First-principles data

Crystal; Space group; Case; Functional; Remark; Result; measured
Hf2PtNiSi4; Pm; -; SevenNet-l3i5 (machine-learned potential); -; "GH 35.17 GPa; polycrystalline Young's modulus (Hill) 94.51 GPa; νH 0.344; longitudinal sound velocity vl (polycrystalline) 4.004 km s⁻¹; polycrystalline shear wave velocity 1.954 km s⁻¹; θD from the mean sound velocity 257.8 K"; -
4H-GeC; P63mc; -; DFT (PBEsol); -; "lowest zone-centre optic mode frequency (negative when imaginary) 114.6 cm-1; one-third of the trace of the high-frequency dielectric tensor 8.016; n_avg (long-wavelength limit, mean over directions) 2.831; ne − no 0.043"; -
CdSSe4; Pmn21; -; DFT (PBEsol); -; calculated band-gap energy 0.70 eV; -
Mg2Zn3O5; Imm2; +2.4% biaxial strain in the (010) plane; rigid-ion Morse (force field); -; "E_strained − E_unstrained 9.103 meV per atom; ⟨σ∥⟩ (tension positive) 5.176 GPa"; -
ilmenite-type lithium tantalate; -; -; DFT (r2SCAN); doubtful; electron band mass 2.88 m_e; -
scrutinyite-type tin dioxide; -; -; PET-OMat-S (machine-learned potential); -; B0 167 GPa; bulk modulus 208 GPa (powder, X-ray diffraction in a diamond anvil cell)
W2SeTe3; P3m1; -2.4% biaxial strain in the (0001) plane; DFT (LDA); -; calculated smallest direct gap 0.986 eV; -
AgZn; R-3m; -; DFT (PBE); doubtful: it includes the strain energy of another functional's geometry; ΔHf -0.01 eV/atom; AgZn (β-brass (B2), Pm-3m): formation enthalpy -6.27 kJ/mol, or -0.0325 eV/atom (298 K)